DFT results

Formula, Symmetry, Case, Theory, Remark, V/N [Å³/atom], experiment
SiC, P63/mmc, -, GFN1-xTB (tight binding), -, 9.6, "SiC (24-layer polytype, R3m): volume = 10.37 Å³/atom (diffraction)"
TiScLa2O6, "Pm, monoclinic", -, PBEsol, -, 15.3, -
SiGe, "Cm, monoclinic", under 3 GPa, PBE, -, 22.1, -
Hf2WSiO8, "Imm2, orthorhombic", -, PET-OMat-S (machine-learned potential), -, 11.4, -
hexagonal close-packed elemental magnesium, -, -, PBEsol, -, 22.5, volume = 23.79 Å³/atom (diffraction)
Mo3Nb, "Cmmm, orthorhombic", -, optB88-vdW, -, 16.3, -
VHfSiGe, "Pmm2, orthorhombic", +3.6% isotropic strain within the (001) plane, PET-MAD-S 1.6 (machine-learned potential), doubtful: it relaxed to a cell whose proportions differ from the given one's by over 8%, 16.5, -
SeMoS6, "P4/mmm, tetragonal", under 4 GPa, PBEsol, -, 24.6, -